How well do first-principles methods describe Ti2PbC MAX phase?

### Lattice constant a
| source | value | notes |
|---|---|---|
| DFT (PBEsol) | 3.186 Å | calculated |
| expt. | 3.2 Å | MAX phase |
| expt. | 3.201 Å | powder |

### Density
| source | value | notes |
|---|---|---|
| DFT (PBEsol) | 8.59 g/cm³ | calculated |
| r2SCAN+rVV10 | 8.48 g/cm³ | calculated |
| DFT (r2SCAN) | 8.39 g/cm³ | calculated |
| expt. | 8.55 g/cm³ | theoretical density from lattice parameters |

### Lattice constant c
| source | value | notes |
|---|---|---|
| DFT (PBEsol) | 13.82 Å | calculated |
| expt. | 13.81 Å | MAX phase |